monoclinic AlInTe$_3$ [P2$_1$/m, monoclinic], +3.6% shear strain between [010] and [001]
functional: DD-RSH-CAM
calculated minimum direct band gap: 1.500 eV

orthorhombic O$_6$P$_2$Pd [Pmna, orthorhombic], +1.5% uniaxial strain along [100]
functional: PBEsol
remark: without LO-TO splitting
top zone-centre optical mode: 1167 cm⁻¹

orthorhombic CdCu$_2$S$_2$SnTe$_2$ [Fmm2, orthorhombic]
functional: BEEF-vdW
ΔH$_f$: -0.30 eV atom⁻¹

monoclinic S$_4$Se$_2$Sn$_3$ [C2/m, monoclinic], -1.5% uniaxial strain along [010]
functional: HSE12
calculated minimum direct band gap: 2.087 eV

trigonal BiHfLaO$_6$ [P312, trigonal]
functional: PBEsol
m$_h$* (harmonic average over directions): 4.264 m_e
polycrystalline shear modulus in the Voigt-Reuss-Hill approximation: 48.09 GPa
Young's modulus (Voigt–Reuss–Hill average): 127.7 GPa
C11: 222.9 GPa
C12: 119.3 GPa

monoclinic Ba$_2$CdO$_3$ [C2/c, monoclinic], on the lattice of Ba2ZnO3
functional: r2SCAN+D3(BJ)
calculated minimum direct band gap: 2.830 eV

monoclinic Nb$_2$S$_5$ [C2/c, monoclinic]
functional: r2SCAN
remark: without LO-TO splitting
top zone-centre optical mode: 432 cm⁻¹

tetragonal Al$_2$HgInZn$_2$ [P4mm, tetragonal]
functional: PBEsol
excess enthalpy over a mechanical mixture of P4/nmm ZnInAl and P4/nmm ZnHgAl: 0.136 meV per atom

tetragonal TiW$_3$ [P4/mmm, tetragonal]
functional: r2SCAN
mass per unit volume: 15.72 g/cm^3
mean distance to the closest neighbouring atom: 2.732 Å
length of lattice vector a: 3.150 Å
cell parameter along the c axis: 6.383 Å
Ti-site bond length averaged over the 8 nearest neighbours: 2.757 Å

tetragonal HfIn$_2$ [P4/mmm, tetragonal]
functional: rVV10
average volume per atom: 24.3 A^3/atom

monoclinic In$_4$LuS$_8$Sc [C2/m, monoclinic], -1% biaxial strain in the (010) plane
functional: PBEsol
remark: without LO-TO splitting
top zone-centre optical mode: 297 cm⁻¹

Cu7Ge [Fm-3m]
functional: optB88-vdW
average volume per atom: 12.4 A^3/atom

trigonal ordered CsSnP$_{0.5}$Sb$_{0.5}$ [P3m1, trigonal]
functional: SOGGA11
calculated E$_{gap}$: 0.34 eV

tetragonal Li$_5$PS [P4/mmm, tetragonal]
functional: r2SCAN
length of lattice vector a: 4.065 Å
cell parameter along the c axis: 5.986 Å
mass per unit volume: 1.641 g/cm^3
mean distance to the closest neighbouring atom: 2.496 Å
shortest center-to-vertex distance in the P coordination polyhedron: 2.596 Å
distance from phosphorus to the furthest atom in its first coordination sphere: 2.874 Å

orthorhombic AgMo$_2$Pt [Pmm2, orthorhombic]
functional: EAM (force field)
lowest zone-center optical phonon frequency (negative if imaginary): 52.72 cm⁻¹

hcp Cd, -2.25% uniaxial strain along [11-20], other dimensions held
functional: rSCAN
calculated E$_{gap}$: 0.00 eV
measured: unstrained Cd (P63/mmc): band gap 0 eV (a metal, no gap)